DFT results

compound  space group  case  functional  remark  result  lab value
Hf5Si4  P63/mcm  As substituting for Si (8-fold site), 6.25% As  r2SCAN  -  lattice constant a 8.117 Å; lattice constant c 5.571 Å; mean distance from the doped site to its 8 nearest neighbours 2.685 Å; change in volume per atom 0.396 %  -
tetragonal Y2NbIr4Si3  P-4m2, tetragonal  Al substituting for Si (Al_{Si}) (5-fold site), 1 in 12  r2SCAN  -  lattice constant a 4.098 Å; lattice constant c 10.36 Å; mean distance from the doped site to its 5 nearest neighbours 2.477 Å; change in volume per atom 0.551 %  -
tetragonal TiAuIn2  P4/mmm, tetragonal  Ga substituting for In (Ga_{In}), 1 in 16  r2SCAN  -  lattice constant a 4.308 Å; lattice constant c 4.084 Å; mean distance from the doped site to its 12 nearest neighbours 2.949 Å; change in volume per atom -0.978 %  -
cubic Mn4N  Pm-3m, cubic  Bi substituting for Mn (Bi_{Mn}) (12-fold site), 12.5% Bi  PBEsol  doubtful  lattice constant a 3.782 Å; mean distance from the doped site to its 12 nearest neighbours 2.674 Å; change in volume per atom 8.063 %  -
monoclinic Ba2WO3F4  Cc, monoclinic  -  HSE06  -  lattice constant a 11.55 Å; lattice constant b 9.481 Å; lattice constant c 7.184 Å  a = 11.51, b = 9.38, c = 7.19 Å (powder diffraction, on the paper's own axes)
coesite (SiO2)  C2/c, monoclinic  -  HSE06  -  lattice constant a 7.194 Å; lattice constant b 12.43 Å; lattice constant c 7.176 Å; β of the conventional cell 119.9 °  a = 7.136, b = 12.369, c = 7.174 Å (coesite (monoclinic), single crystal, single-crystal X-ray diffraction, on the paper's own axes)
tetragonal MgSc2Ru4Al  P4/mmm, tetragonal  -  r2SCAN  -  lattice constant a 4.406 Å; lattice constant c 6.249 Å  -
tetragonal Ag2CuAlSe4  I-4, tetragonal  Mg substituting for Cu (Mg_{Cu}), 1 in 4  PBEsol  -  lattice constant a 5.794 Å; lattice constant c 11.21 Å; mean distance from the doped site to its 4 nearest neighbours 2.552 Å; change in volume per atom 1.740 %  -
wurtzite GaP  P63mc  Br substituting for P, 1 in 18  r2SCAN  -  lattice constant a 3.883 Å; lattice constant c 6.336 Å; mean distance from the doped site to its 4 nearest neighbours 2.738 Å; change in volume per atom 2.107 %  -
monoclinic ZnVF5  C2/c, monoclinic  -  HSE06  -  lattice constant a 8.552 Å; lattice constant b 6.166 Å; lattice constant c 7.535 Å; β of the conventional cell 116.7 °  -
rhombohedral ZnSiO3  R3m, rhombohedral  In substituting for Zn (In_{Zn}), 1 in 7  r2SCAN  -  lattice constant a 3.157 Å; lattice constant c 16.77 Å; mean distance from the doped site to its 6 nearest neighbours 2.173 Å; change in volume per atom 2.766 %  -
RbAgO2  C2/c  Se substituting for O, 1 in 16  HSE06  -  lattice constant a 7.007 Å; lattice constant b 9.480 Å; lattice constant c 5.848 Å; mean distance from the doped site to its 2 nearest neighbours 2.400 Å; change in volume per atom 3.769 %  -
tetragonal ScCoBN  P4/nmm, tetragonal  -  r2SCAN  -  lattice constant a 3.304 Å; lattice constant c 7.267 Å; density 5.388 g/cm³; mean distance to the nearest neighbour 1.782 Å; shortest distance between two atoms 1.484 Å  -
trigonal ordered Hf0.5Ti1.5Al  P-3m1, trigonal  -  r2SCAN  -  lattice constant a 4.599 Å; lattice constant c 5.658 Å  -
rhombohedral InRhF6  R-3, rhombohedral  Co substituting for Rh (Co_{Rh}), 1 in 4  r2SCAN  -  lattice constant a 5.050 Å; lattice constant c 14.15 Å; mean distance from the doped site to its 6 nearest neighbours 1.937 Å; change in volume per atom -0.079 %  -
monoclinic HfZr2TaSe8  P2/m, monoclinic  Sb substituting for Se (Sb_{Se}) (site 3 of 4), 1 in 16  r2SCAN+rVV10  -  lattice constant a 6.434 Å; lattice constant b 3.706 Å; lattice constant c 12.45 Å; mean distance from the doped site to its 3 nearest neighbours 2.831 Å; change in volume per atom 1.023 %  -